DFT results

Within r2SCAN, the (101) surface of Hf5RhSb2 in I4/mcm (12.2 Å film) is found to have a DOS near E_F (about ±0.2 eV) of 0.870 states/eV per atom.

Within r2SCAN, Zn substituting for Al in NiCu2Al in P4/mmm (12.5% Zn) is found to have a DOS near E_F (about ±0.4 eV) of 0.393 states/eV per atom.

Within LDA, Mn2AsSb in P-6m2 is found to have a DOS near E_F (about ±0.4 eV) of 0.897 states/eV per atom, a spin polarization ratio near the Fermi energy of -35.68 % and a maximum site-projected spin moment of 2.486 Bohr magnetons.

Within HSE12s, the neutral nitrogen vacancy (V_N) (next to 3 Al and 1 Ga) in GaAl₂N₂As in P1 (24-atom cell) is found to have a DOS near E_F (about ±0.4 eV) of 0.100 states/eV per atom.

Within PBEsol, W₆Mo (101) in I4/mmm (9.4 Å film) is found to have an electron work function of 4.14 eV.

CmAs in Fm-3m was studied in r2SCAN, where its calculated electronic band gap equals 0.00 eV.

Within PBEsol+DMFT, a (100) surface slab of Nb₃W₄Mo₄ (about 14 Å thick (on the ordered crystal's own axes), with Co for the outermost W) is found to have a calculated electronic band gap of 0.00 eV.

Ir substituting for Mo (site 1 of 2) in delta-MoN in P63mc (12.5% Ir) was studied in r2SCAN, where its a equals 5.742 Å, its lattice parameter c equals 5.687 Å, its average distance from the impurity site to the 6 nearest atoms equals 2.256 Å and its per-atom volume change ΔV/V_0 equals 1.063 %.

Within HSE06, CsRbAu₂S₄ in P4/m is found to have a volume per atom of 28.7 Å³/atom.

Within r2SCAN, a neutral yttrium antisite on the iridium site (Y_Ir) in Y₂VIr₃ in R3̄m (24-atom cell) is found to have a DOS near E_F (about ±0.4 eV) of 0.583 states/eV per atom.

Ti₄Ni₂P₃ (010) in Amm2 (10.7 Å film) was studied in HSE06, where its DOS near E_F (about ±0.2 eV) equals 0.504 states/eV per atom.

Within r²SCAN+D3(BJ)-ATM, Y₅SnS₄ (001) in I4/m (11.2 Å film) is found to have a surface energy γ of 0.69 J/m2.

Within PBEsol, magnesium substituting for thallium (Mg_Tl) in Tl₂Hg₃Se₄ in C2/c (1 in 8) is found to have a calculated max. energy gap near E_F of 0.804 eV and a calculated E_gap (HOMO-LUMO) of 0.000 eV. Experiment gives undoped Tl2Hg3Se4 (C2/c) an optical gap of 1.57 eV (at an unstated temperature).

Within r2SCAN, ZrAuZn₂ (110) in Fm3̄m (4.5 Å film) is found to have an electron work function of 4.05 eV.

Within HSE06, a neutral Cl vacancy (1-fold site) in a sheet of AgAuCl4 (36-atom cell) is found to have a geometric thickness (center to center of the outermost atoms) of 2.984 Å, an average outward displacement of the defect's nearest neighbors of 0.139 Å and a largest host-atom relaxation distance of 0.637 Å.

ScIn4GaN6 in P3 was studied in HSE06, where its calculated max. energy gap near E_F equals 1.905 eV and its calculated E_gap (HOMO-LUMO) equals 1.905 eV.